DFT results

r2SCAN+U predicts that WVCa2O6 (space group P2_1/c, No. 14) has an average volume per atom of 11.7 Å^3/atom.
HSE06 gives SnHgCu2TeS3 (space group Cm, No. 8) an average volume per atom of 23.6 Å^3/atom.
r2SCAN predicts that Co7Al11 (space group R-3m) has an average volume per atom of 13.6 Å^3/atom.
r2SCAN+rVV10 gives VMg3S4 (space group R-3m, No. 166) an average volume per atom of 17.1 Å^3/atom.
HSE06+D3 gives Cd(HF)F2·H2O (space group Cmc2_1, No. 36) an average volume per atom of 10.9 Å^3/atom.
r2SCAN predicts that Fe4Mn6Ge3Si3 (space group P-62m, No. 189) has an average volume per atom of 12.9 Å^3/atom.
r2SCAN gives TcV4 (space group I4/m, No. 87) an average volume per atom of 13.3 Å^3/atom.
r2SCAN predicts that L21 AlTiRu2 has an average volume per atom of 13.9 Å^3/atom.
HSE06 gives KSbS2 (space group C2/c) an average volume per atom of 30.4 Å^3/atom.
r2SCAN predicts that V2MnSe3 (space group P-6m2, No. 187) has an average volume per atom of 19.0 Å^3/atom.
HSEsol predicts that MgNaRb13Ge16 (space group P2_1/c, No. 14) has an average volume per atom of 36.2 Å^3/atom.
r2SCAN predicts that LuTi30C31 (space group R-3) has an average volume per atom of 10.2 Å^3/atom.
r2SCAN predicts that gallium(III) sulfide (space group C2/m, No. 12) has an average volume per atom of 19.5 Å^3/atom. In the lab, Ga2S3 (Cc) shows a volume of 21.34 Å³/atom (294 K, diffraction).
r2SCAN gives Bi3YO6 (space group C2, No. 5) an average volume per atom of 17.0 Å^3/atom.
HSE06 gives Ti11NiO24 (space group Immm, No. 71) an average volume per atom of 10.2 Å^3/atom.
r2SCAN+rVV10 gives Bi4O7 (space group P-1, No. 2) an average volume per atom of 15.4 Å^3/atom. As measured, it has a volume of 15.47 Å³/atom (diffraction).